DFT results

With GGA-PBEsol, we obtain for the (010) surface of Zn2SSe [Pmc21] (13.7 Å film) a calculated direct gap E_g,dir of 1.607 eV. When bulk Bi1 Sb1 Se2 Te1 (tetradymite solid solution, R-3m) is measured, the band gap is 0.3 eV (77 K, scanning tunneling spectroscopy). Calculations on an isolated sheet of Bi1 Sb1 Se2 Te1 [R3m] (1 layer) with HSE06@PBE yield a calculated direct gap E_g,dir of 1.576 eV. With PBE+D4, we obtain for ordered NaCl0.5Br0.5 [R-3m] a calculated direct gap E_g,dir of 4.531 eV. Calculations on the (111) surface of SrH2 [Fm-3m] (10.2 Å film) with GGA-PBE yield a calculated direct gap E_g,dir of 2.982 eV. When Al2O3 (α, R-3c) is measured, the band gap is 8.7 eV (single crystal). Calculations on theta-alumina with HSE06@PBE yield a calculated direct gap E_g,dir of 6.460 eV. Calculations on the (11-20) surface of LaAgO2 [R-3m] (7.6 Å film) with PBE+D3 yield a calculated direct gap E_g,dir of 2.818 eV. With HSE06@PBE, we obtain for the (100) surface plane of aluminum tantalate (AlTaO4) [C2/m] (17.4 Å film) a calculated direct gap E_g,dir of 5.851 eV. With GGA-PBE, we obtain for the (001) surface plane of barium silver oxide BaAgO2 [Cmcm] (8.7 Å film) a calculated direct gap E_g,dir of 0.912 eV. Experiment gives KCl (rock salt, Fm-3m) a band gap of 8.7 eV (mostly low-temperature values). Calculations on B2 potassium chloride with HSE06@PBE yield a calculated direct gap E_g,dir of 6.307 eV. Calculations on the (11-20) surface plane of Al2 As3 B1 [P3m1] (5.7 Å film) with HSE06@PBE (remark: doubtful: the step to a band edge, which was taken from another method's bands, may not hold here) yield a calculated direct gap E_g,dir of 0.742 eV. In experiments on bulk AlP (F-43m), the smallest direct gap is 3.56 eV (300 K). With HSE06@PBE, we obtain for the (110) surface plane of zinc blende aluminum phosphide (15.6 Å film) a calculated direct gap E_g,dir of 2.457 eV. Calculations on an isolated sheet of ordered In0.5Ga0.5S [R3m] (4 layers) with HSE06@PBE yield a calculated direct gap E_g,dir of 1.699 eV.